{"formula": "Fe4Pt3Ni", "sg": "Pmmm", "case": "on the lattice of Fe4Co3Ni", "xc": "GGA-PBEsol", "average distance from each atom to its closest neighbor [Å]": 2.374, "average distance from the Pt site to its first coordination shell [Å]": 2.565}
{"formula": "Tl2AlF6", "sg": "C2/m", "xc": "SevenNet-0 (machine-learned potential)", "remark": "doubtful: it relaxed to a cell whose proportions differ from the given one's by over 8%", "incompressibility [GPa]": 16}
{"formula": "Mg3Y4Co2", "sg": "P2/m", "case": "-0.75% uniaxial strain along [100]", "xc": "SevenNet-0 (machine-learned potential)", "strain energy [meV/atom]": 0.168, "uniaxial tensile stress (negative in compression) [GPa]": -0.319}
{"formula": "WGa", "sg": "I41/amd", "xc": "GGA-PBEsol", "density [g/cc]": 13.82, "average distance from each atom to its closest neighbor [Å]": 2.502, "a-axis lattice constant [Å]": 3.568, "c-axis length [Å]": 19.14, "average distance from the W site to its 9 nearest neighbors [Å]": 2.783}
{"formula": "BiAsTe3", "sg": "R3m", "xc": "PET-OMAD-S+D3(BJ) (machine-learned potential)", "formation enthalpy [eV/atom]": -0.11}
{"formula": "Sc3CoPt2", "sg": "P4/mmm", "case": "+1.5% biaxial strain in the (001) plane", "xc": "GGA-PBEsol", "remark": "doubtful", "spin polarisation of the electronic states near the Fermi level [%]": -4.84, "largest on-site spin moment [μ_B]": 0.665}
{"formula": "InAl5As3P3", "sg": "P3m1", "xc": "GLLB-SC", "conduction-band effective mass [m_e]": 0.34}
{"formula": "LuCoGa5", "sg": "P4/mmm", "xc": "MACE-MPA-0 (machine-learned potential)", "V/N [Å^3/atom]": 16.9}
{"formula": "Fe6Co5Ni", "sg": "Immm", "xc": "MACE-MPA-0 (machine-learned potential)", "remark": "without LO-TO splitting", "top zone-centre optical mode [cm⁻¹]": 255}
{"formula": "MgAu2F12", "sg": "P-4m2", "xc": "HSE06@PBE", "calculated smallest direct gap [eV]": 3.585}
{"formula": "V4Zr", "sg": "I4/m", "xc": "LAK", "calculated band-gap energy [eV]": 0.00}
{"formula": "Cs2SnI6", "sg": "Fm-3m", "xc": "N12", "formation enthalpy [eV/atom]": -0.91}
{"formula": "Sn3Ge12Si", "sg": "P3m1", "xc": "DFT-LDA", "calculated band-gap energy [eV]": 0.00}
{"formula": "Ga4SiC4", "sg": "P63mc", "xc": "GGA-PBEsol", "formation enthalpy [eV/atom]": 0.38}
{"formula": "MnAu5", "sg": "Pmmn", "case": "spins alternating (010) planes", "xc": "GGA-PBEsol", "DOS near EF (about ±0.4 eV) [states/eV per atom]": 0.370, "largest on-site spin moment [μ_B]": 3.985, "ΔE vs. FM start [meV per Mn atom]": 12.17}
{"formula": "Fe4MnAl2", "sg": "R-3m", "case": "at 2 GPa", "xc": "CHGNet 0.3.0 (machine-learned potential)", "V/N [Å^3/atom]": 11.7}
{"formula": "Zn8SSe2Te5", "sg": "Pmm2", "xc": "GAM", "conduction-band effective mass [m_e]": 0.11}
{"formula": "Pd3NiSn2Sb6", "sg": "R-3", "xc": "r²SCAN", "V/N [Å^3/atom]": 22.6}
{"formula": "KN3", "sg": "R-3m", "experiment": "KN3 (I4/mcm): highest zone-centre phonon = 2002 cm⁻¹ (infrared)", "xc": "MACE-MPA-0 (machine-learned potential)", "remark": "without LO-TO splitting", "top zone-centre optical mode [cm⁻¹]": 2197}
{"formula": "TlSnGaF6", "sg": "P3", "xc": "rev-vdW-DF2", "formation enthalpy [eV/atom]": -2.41}
{"formula": "Co5SnAs2", "sg": "Immm", "xc": "GGA-PBEsol", "remark": "without LO-TO splitting", "top zone-centre optical mode [cm⁻¹]": 329}
{"formula": "HgCoC4N4Se4", "sg": "I-4", "case": "+0.8% biaxial strain in the (001) plane", "experiment": "unstrained HgCoC4N4Se4 (I-4): volume = 21.00 Å³/atom (213 K, diffraction)", "xc": "GGA-PBEsol", "remark": "doubtful: it relaxed to a cell whose proportions differ from the given one's by over 8%", "V/N [Å^3/atom]": 21.7}
{"formula": "Cu3Ga2Sb", "sg": "P4/mmm", "xc": "HSE", "DOS near EF (about ±0.2 eV) [states/eV per atom]": 0.291}
{"formula": "ScPb2TaO6", "sg": "P4/mbm", "case": "-2% uniaxial strain along [100]", "xc": "GGA-PBEsol", "strain energy [meV/atom]": 3.784, "uniaxial tensile stress (negative in compression) [GPa]": -4.389}